Computed values

* TaW (P-1): SG4 near-Fermi-level density of states (DOS, window half-width ≈ 0.4 eV) 0.715 states/eV per atom
* A15 Mo3Ge (Pm-3n), Pd substituting for Ge, 1 in 8: r2SCAN meta-GGA near-Fermi-level density of states (DOS, window half-width ≈ 0.4 eV) 0.481 states/eV per atom
* Nb2Cu3Si (P63/mmc): HSE06 hybrid DFT near-Fermi-level density of states (DOS, window half-width ≈ 0.4 eV) 0.622 states/eV per atom
* Ca8Sb5Te (I-4), neutral Sb monovacancy (VSb) (site 2 of 2), 28-atom cell: TM (remark: doubtful: the average over energy may be far from the value at the Fermi level itself, and can even change the other way) near-Fermi-level density of states (DOS, window half-width ≈ 0.4 eV) 0.109 states/eV per atom
* NiSn2 (Fm-3m), neutral Ni monovacancy (VNi), 24-atom cell: r²SCAN+rVV10 (remark: doubtful) near-Fermi-level density of states (DOS, window half-width ≈ 0.4 eV) 0.349 states/eV per atom
* CoNiCuSi (F-43m), neutral Ni-on-Co antisite defect (NiCo), 32-atom cell: r2SCAN meta-GGA near-Fermi-level density of states (DOS, window half-width ≈ 0.4 eV) 0.455 states/eV per atom, near-EF spin polarization -12.17 %, cell spin magnetic moment 8.849 μ_B, maximum local spin moment 1.424 μ_B
* W2AlGe3 (Amm2): r²SCAN+SOC near-Fermi-level density of states (DOS, window half-width ≈ 0.4 eV) 0.312 states/eV per atom, ΔE_mix vs. I4/mmm WGe2 and I4/mmm WAl2 -74.19 meV atom⁻¹
* Ba2Ag4BiAs3 (P-4m2), neutral Kr in an interstitial position (Kr_i), 30-atom cell: r²SCAN+SOC near-Fermi-level density of states (DOS, window half-width ≈ 0.4 eV) 0.240 states/eV per atom
* Ti3Cu4 (I4/mmm): r2SCAN meta-GGA near-Fermi-level density of states (DOS, window half-width ≈ 0.4 eV) 0.476 states/eV per atom, near-EF spin polarization 3.66 %, maximum local spin moment 0.412 μ_B; vs observed: ordered moment 0.17 μB (single crystal, for Ti, 5 K, single-crystal neutron diffraction)
* MgPt5Sn (P4/mmm): TM near-Fermi-level density of states (DOS, window half-width ≈ 0.4 eV) 0.637 states/eV per atom
* La8As5P (I-4), neutral As vacancy (site 2 of 2), 28-atom cell: LAK near-Fermi-level density of states (DOS, window half-width ≈ 0.4 eV) 0.870 states/eV per atom
* Sc10Ge4N3 (I4/mmm): HSEsol near-Fermi-level density of states (DOS, window half-width ≈ 0.4 eV) 0.493 states/eV per atom
* Co2PtCu4Al3 (P3m1): GGA-PBEsol near-Fermi-level density of states (DOS, window half-width ≈ 0.4 eV) 0.810 states/eV per atom, near-EF spin polarization -22.95 %, maximum local spin moment 1.076 μ_B
* Sr2Au2Ge3 (P21/m): HSE06 hybrid DFT near-Fermi-level density of states (DOS, window half-width ≈ 0.4 eV) 0.265 states/eV per atom
* TiAu2 (I4/mmm), Ge on the Ti site (GeTi), 1 in 9: r2SCAN meta-GGA near-Fermi-level density of states (DOS, window half-width ≈ 0.4 eV) 0.504 states/eV per atom, near-EF spin polarization 36.68 %, cell spin magnetic moment 4.304 μ_B, maximum local spin moment 0.533 μ_B
* MoCr2 (Fd-3m), W on the Cr site (WCr), 1 in 16: LAK near-Fermi-level density of states (DOS, window half-width ≈ 0.4 eV) 1.125 states/eV per atom
* Sc6Ga2O (Fm-3m): GGA-PBEsol near-Fermi-level density of states (DOS, window half-width ≈ 0.4 eV) 0.967 states/eV per atom, shear modulus (VRH average) 48.61 GPa, Hill-averaged Young's modulus 122.9 GPa, elastic tensor component C11 138.5 GPa, elastic tensor component C12 61.14 GPa, elastic tensor component C44 56.64 GPa
* Pt5LiAg2 (Fmmm): r2SCAN meta-GGA (remark: doubtful) near-Fermi-level density of states (DOS, window half-width ≈ 0.4 eV) 0.571 states/eV per atom
* MgTi3C (Pm-3m): BLYP near-Fermi-level density of states (DOS, window half-width ≈ 0.4 eV) 0.703 states/eV per atom
* MgGa3 (Pm-3m), neutral Ga self-interstitial (Ga_i), 32-atom cell: SCAN (remark: doubtful) near-Fermi-level density of states (DOS, window half-width ≈ 0.4 eV) 0.349 states/eV per atom
* V2Nb3Ta2C7 (R3m), N on the C site (N_C) (site 5 of 7), 14.3% N: optB88-vdW near-Fermi-level density of states (DOS, window half-width ≈ 0.4 eV) 0.476 states/eV per atom
* CsCu4S3 (P4/mmm): HSE06 hybrid DFT near-Fermi-level density of states (DOS, window half-width ≈ 0.4 eV) 0.359 states/eV per atom
* Fe3Pt4Ni5 (P-4m2): GGA-PBEsol near-Fermi-level density of states (DOS, window half-width ≈ 0.4 eV) 0.950 states/eV per atom, near-EF spin polarization -57.16 %, maximum local spin moment 3.075 μ_B
* TbCuSi (P63/mmc): r2SCAN meta-GGA near-Fermi-level density of states (DOS, window half-width ≈ 0.4 eV) 0.565 states/eV per atom, near-EF spin polarization -13.21 %, maximum local spin moment 6.040 μ_B; vs observed: ordered moment 8.7 μB (Ni2In type, for Tb)
* PdNi5Se8 (I-4m2), neutral Ni vacancy (6-fold site), 28-atom cell: rVV10 near-Fermi-level density of states (DOS, window half-width ≈ 0.4 eV) 0.637 states/eV per atom
* BaScO3 (Pm-3m), In on the Sc site (InSc), 1 in 8: r²SCAN+SOC near-Fermi-level density of states (DOS, window half-width ≈ 0.4 eV) 0.951 states/eV per atom
* UFe4Al8 (C2/m), neutral Al vacancy (12-fold site), 26-atom cell: r2SCAN meta-GGA near-Fermi-level density of states (DOS, window half-width ≈ 0.4 eV) 0.645 states/eV per atom, near-EF spin polarization -12.05 %, cell spin magnetic moment 20.25 μ_B, maximum local spin moment 2.272 μ_B
* CuZn2GaSe4 (R3m), neutral Cu monovacancy (VCu), 32-atom cell: HSE06 hybrid DFT near-Fermi-level density of states (DOS, window half-width ≈ 0.4 eV) 0.134 states/eV per atom
* ScTi3 (P63/mmc): GGA-PBEsol near-Fermi-level density of states (DOS, window half-width ≈ 0.4 eV) 1.240 states/eV per atom
* Ca2Ni4AlSi3 (P-4m2): MVS near-Fermi-level density of states (DOS, window half-width ≈ 0.4 eV) 0.622 states/eV per atom
* Cu3AsS4 (P-43m), Ge on the S site (GeS), 1 in 16: GGA-PBEsol (remark: doubtful: the average over energy may be far from the value at the Fermi level itself, and can even change the other way) near-Fermi-level density of states (DOS, window half-width ≈ 0.4 eV) 0.388 states/eV per atom
* La8Sn5Te (I-4), neutral La monovacancy (VLa) (site 1 of 2), 28-atom cell: HISS near-Fermi-level density of states (DOS, window half-width ≈ 0.4 eV) 0.455 states/eV per atom